1T-TaSe2 [P-3m1, no. 164], uniaxial strain ε = +2% along [1-100] by LDA -> atomic volume 21 Å^3/atom [measured: unstrained TaSe2 (P63/mmc): volume = 21.67 Å³/atom (diffraction)]
AlBP2 [P-4m2, no. 115] by PBEsol -> softest optical mode frequency at q = 0 (negative if unstable) 179.6 1/cm, Tr(κ_L)/3 at 300 K 89.52 W/mK, lattice contribution to the thermal conductivity normal to the c axis at 300 K 96.60 W/mK, lattice contribution to the c-axis thermal conductivity at 300 K 75.35 W/mK, isotopically pure lattice thermal conductivity κ_pure at 300 K, averaged over x, y and z 90.80 W/mK
CaZn2SeO6 [R3] by GAM -> m_e* 0.36 m_0
AgCuIn [I4mm, no. 107], -1.5% (100) biaxial strain by r2SCAN -> lattice constant c 9.259 Å, mass per unit volume 9.414 g/cm3, mean nearest-neighbour (NN) spacing 2.737 Å, shortest In–X distance (X in the first shell) 2.778 Å, maximum first-shell In–neighbour separation r_max 3.379 Å, out-of-plane strain ε_⊥ for the (100) orientation 3.139 %